rev-vdW-DF2 gives SbBN2 (Pmmn, No. 59) a mean atomic volume of 11.7 A^3/atom.

PBEsol predicts that L21 MnCo2Ge has a mean atomic volume of 11.3 A^3/atom.

PET-MAD-S 1.6 (machine-learned potential) predicts that Co3Ti3Ge2Si (P-6, No. 174) (ε_biax = +1% in the (0001) plane) has a mean atomic volume of 13.4 A^3/atom.

PBE predicts that ZnRu2Sr6O12 (C2/m, No. 12) (ε_biax = +2.25% in the (001) plane) has a mean atomic volume of 14.5 A^3/atom.

rev-vdW-DF2 gives GeSi4C4Sn (R3m, No. 160) a mean atomic volume of 13.4 A^3/atom.

LDA predicts that Cd4Te3Se (P-43m) (+3% biaxial strain in the (111) plane) has a mean atomic volume of 32.7 A^3/atom.

PET-OMat-S (machine-learned potential) predicts that NiPtGe2 (Pmc21, No. 26) has a mean atomic volume of 15.2 A^3/atom.

rev-vdW-DF2 predicts that Pt3PdGeSi3 (Pm) (-0.5% biaxial strain in the (010) plane) has a mean atomic volume of 15.6 A^3/atom.

EAM (force field) predicts that Mo2W3 (Fmmm, No. 69) has a mean atomic volume of 15.8 A^3/atom.

PBE predicts that GaInBSb3 (Cm, No. 8) (uniaxial strain ∥ [010]: +1%) has a mean atomic volume of 27.7 A^3/atom.

SevenNet-l3i5 (machine-learned potential) predicts that NiCo2RuSi8 (P4/mmm, No. 123) has a mean atomic volume of 13.5 A^3/atom.

PBEsol gives MgGeN2 (P3m1) a mean atomic volume of 12.0 A^3/atom.

PBE predicts that Al2LuLaO6 (I-42m, No. 121) (at a pressure of 3 GPa) has a mean atomic volume of 10.5 A^3/atom.

LDA gives Mn3MgSe4 (P-4m2, No. 115) a mean atomic volume of 23.3 A^3/atom.

PET-OMat-S (machine-learned potential) predicts that CuTi (R-3m, No. 166) has a mean atomic volume of 14.4 A^3/atom. When CuTi (P4/mmm) is measured, the volume is 14.08 Å³/atom (diffraction).

GFN1-xTB (tight binding) gives In3PAs2 (Imm2, No. 44) a mean atomic volume of 27.5 A^3/atom.